Q: What does PET-OMAD, anharmonic (SCPH), static frequency at 300 K, on a structure that the potential relaxed and DFT didn't give for SrAs$_2$ [P2$_1$/c, no. 14] (temperature: 300)?
A: The static-limit frequency of the softest q = 0 optical phonon at 300 K from SCPH with a machine-learned force field is -21 cm-1.

Task: estimate the DFT-r2SCAN result for the (112) surface of Ba3AlO4F [I4/mcm].
Answer: ionization potential 2.87 eV

Task: estimate the r2SCAN+rVV10 result for SrLa$_3$Sb$_4$Te$_4$ [P4mm, no. 99].
Answer: principal component of the electric field gradient at the antimony nucleus -47.10 10²¹ V/m², antimony quadrupole asymmetry parameter 0.03 and highest nuclear quadrupole resonance frequency of ¹²¹Sb 185.5 MHz

Task: estimate the rev-vdW-DF2 result for ScBeCH [R-3m].
Answer: ρ 3.06 g/cc, signed distance to the hull of all other phases (positive above) -4 meV/atom and density of states at the Fermi level 0.10 per eV per atom

Q: What does HSE06 with spin-orbit coupling where it matters, at 300 K give for CsK$_2$As [Fm$\bar{3}$m, no. 225]?
A: The hole density-of-states effective mass (HSE06) is 5.57 mₑ.

Q: What does DFT-PBEsol give for the (110) surface of Li3Pd4Al [Im-3m]?
A: The surface energy γ is 1.41 J m-2.

Task: estimate the DFT-HSE06 result for HfSn$_2$O$_6$ [Pnnm, no. 58].
Answer: theoretical band-gap energy 3.70 eV

Task: estimate the DFT-HSE06 result for NaH [F$\bar{4}$3m, no. 216].
Answer: highest Γ-point phonon frequency without LO–TO splitting (HSE06) 614 cm-1, HSE06 Raman efficiency of the most intense line above 50 cm⁻¹ 80.6 10⁻⁹ per cm and steradian, HSE06 Raman efficiency summed over all non-longitudinal modes above 50 cm⁻¹ 80.6 10⁻⁹ per cm and steradian, area of the dominant Raman line normalised to that of the whole spectrum, from the HSE06 hybrid functional 100 % and dominant Raman peak frequency from the HSE06 hybrid functional 614 cm-1
In experiments on NaH (Fm-3m), the highest zone-centre phonon is 500.3 cm⁻¹ (powder, zone-centre TO phonon).

Task: estimate the DFT-r2SCAN result for MnRh$_2$O$_4$ [Fd$\bar{3}$m, no. 227].
Answer: ρ 6.75 g/cc, signed distance to the hull of all other phases (positive above) 43 meV/atom and E$_{coh}$ per atom 4.86 eV/atom

Q: What does DFT-PBEsol give for TiCrTc$_2$ [Fm$\bar{3}$m, no. 225]?
A: The enthalpy of formation is -0.25 eV/atom.

Task: estimate the r2SCAN, from the optical spectrum result for Na$_3$AgGaVO$_4$ [R3m, no. 160] (wavelength: 633, thickness: 10).
Answer: plasma frequency of the Drude term 3.76 eV

Q: What does DFT-r2SCAN give for WMo$_2$Tc$_3$Al [P4/nmm, no. 129]?
A: The enthalpy of formation is -0.19 eV/atom.

Q: What does Eliashberg theory (on r2SCAN's linear response, with PBEsol's spin-orbit correction) give for PdBi$_2$ [I4/mmm, no. 139]?
A: The intrinsic coherence length ξ$_0$ (r²SCAN, SOC-corrected where applicable) is 40 nm, the r2SCAN λ⟨ω²⟩ with spin-orbit correction where applied is 65 meV² and the logarithmic average phonon frequency ω$_{log}$ in r2SCAN, including any spin-orbit correction is 4.5 meV.

Q: What does r2SCAN+rVV10 give for a (011)-oriented surface of CsTmCoS$_3$ [Cmcm, no. 63]?
A: The surface energy γ is 0.64 J m-2.

Q: What does Boltzmann transport at a constant relaxation time (r2SCAN's bands fitted to HSE06's, with spin-orbit coupling) give for AgScSe$_2$ [R$\bar{3}$m, no. 166] (temperature: 600, bands: hse06, doping: 21)?
A: The thermoelectric power for 10²¹ electrons/cm³ at 600 K assuming a constant relaxation time is -163 uV/K, the conductivity mass for n-type doping of 10²¹ cm⁻³ at 600 K is 1.25 mₑ, the N$_v$*K* (n-type, n = 10²¹ cm⁻³, T = 600 K) is 4.6, the peak thermoelectric power factor (PF) for electrons at 600 K with a constant relaxation time of 10 fs is 60.3 μW/(cm K²), the peak thermoelectric power factor (PF) for electrons along the most favorable axis at 600 K with a constant relaxation time of 10 fs is 85.5 μW/(cm K²) and the ratio of the maximum n-type power factor along the best axis to the worst-axis power factor at the same carrier concentration and 600 K is 7.1.

Q: What does r2SCAN+rVV10 give for Al$_{35}$Si$_2$Sb$_{35}$ [P31m, no. 157]?
A: The cell volume per atom is 29.0 Å^3/atom.

Q: What does DFT-r2SCAN give for Zn$_3$Mn$_2$FeSn$_6$N$_{12}$ [I$\bar{4}$, no. 82] (remark: the magnetic order is undecided)?
A: The maximum on-site magnetic moment is 3.85 μB, the net magnetization is 0.20 T, the absolute value of the spin polarization at E$_F$ is 82 % and the energy change from FM to the most stable non-FM ordering is -164 meV per magnetic atom.

Task: estimate the PBEsol+DMFT at 600 K with a fixed double counting, paramagnetic, with an assumed rate for phonons result for FeTaN$_2$ [P6$_3$/mmc, no. 194] (double counting: fixed, bands: pbesol, kelvin: 600).
Answer: paramagnetic-state electrical resistivity at 600 K from dynamical mean-field theory 174 μΩ-cm and paramagnetic DMFT Seebeck coefficient at 600 K 7 uV/K

Task: estimate the r2SCAN+rVV10 result for Tl$_2$BaSnTe$_4$ [I$\bar{4}$2m, no. 121].
Answer: cell volume per atom 35.1 Å^3/atom

Q: What does DFT-r2SCAN give for K$_3$NaTa$_4$O$_{12}$ [Im$\bar{3}$m, no. 229]?
A: The cell volume per atom is 12.6 Å^3/atom.

Q: What does DFT-r2SCAN give for LaGaO [P4/nmm, no. 129]?
A: The magnetic moment is 0.00 μB/atom.

Task: estimate the phonons alone in r2SCAN, at 300 K result for Li$_5$Cu$_2$Al$_2$ [P$\bar{3}$m1, no. 164] (spin-orbit: if heavy).
Answer: phonon-limited electrical resistivity at 300 K (r2SCAN, including any spin-orbit correction) 10.20 μΩ-cm and electronic mean free path ℓ at T = 300 K from r²SCAN, with any spin–orbit coupling correction included 10.1 nm

Q: What does r2SCAN+rVV10 give for Hg3TaW2S6 [P-62m]?
A: The enthalpy of formation is -0.76 eV/atom.

Q: What does r2SCAN+U give for CaCr3O4 [Pm-3n]?
A: The maximum on-site magnetic moment is 2.83 μB, the net magnetization is 0.00 T and the energy change from FM to the most stable non-FM ordering is -345 meV per magnetic atom.

Task: estimate the Boltzmann equation in r2SCAN+rVV10 result for RaTe$_3$ [P$\bar{4}$2$_1$m, no. 113] (temperature: 300).
Answer: isotropic average of the lattice thermal conductivity tensor at 300 K (Boltzmann transport, r2SCAN meta-GGA) 0.81 W/mK, r2SCAN BTE phonon thermal conductivity κ$_{ph}$ in the direction of poorest heat conduction at 300 K 0.78 W/mK, anisotropy factor κ$_{lat}$(max)/κ$_{lat}$(min) at T = 300 K from the BTE with the r2SCAN meta-GGA 1.15, r2SCAN BTE mode-averaged phonon linewidth normalized by frequency at 300 K 2.80 % and relative coherence contribution to the lattice thermal conductivity at 300 K (BTE, r2SCAN) 7.98 %

Task: estimate the DFT-r2SCAN result for NbSiN$_3$ [C2/m, no. 12].
Answer: magnetic moment 0.00 μB/atom

Q: What does DFT-r2SCAN give for LiCaCuSiS$_4$ [I$\bar{4}$, no. 82]?
A: The hydrostatic piezoelectric coefficient d$_h$ is 0.0 pC/N, the largest shear piezoelectric strain constant is 48.1 pC/N, the maximum thickness-shear electromechanical coupling coefficient k² is 13.4 % and the figure of merit for sensing in a substrate-clamped film is 8.5 GV/m.

Task: estimate the DFT-HSE06 result for SrTa$_2$N$_4$ [P2$_1$/c, no. 14].
Answer: theoretical minimum direct energy gap 3.97 eV, ρ 6.92 g/cc and signed distance to the hull of all other phases (positive above) -14 meV/atom

Task: estimate the DD-r2SCANH with spin-orbit coupling result for TiZnNa₂S₄ [I4̄, tetragonal].
Answer: E$_g$^dir − E$_g$ (DD-r2SCANH) 0.33 eV

Q: What does r2SCAN+rVV10 give for NaAg3Ti2Se6 [Cm]?
A: The elastic shear modulus is 18 GPa and the modulus of elasticity is 49 GPa.

Q: What does r2SCAN+rVV10 give for LiW$_2$O$_4$Br$_5$ [P$\bar{1}$, no. 2]?
A: The theoretical band-gap energy is 0.55 eV.

Task: estimate the DFT-r2SCAN result for NaLi4F5 [R-3m].
Answer: cell volume per atom 8.7 Å^3/atom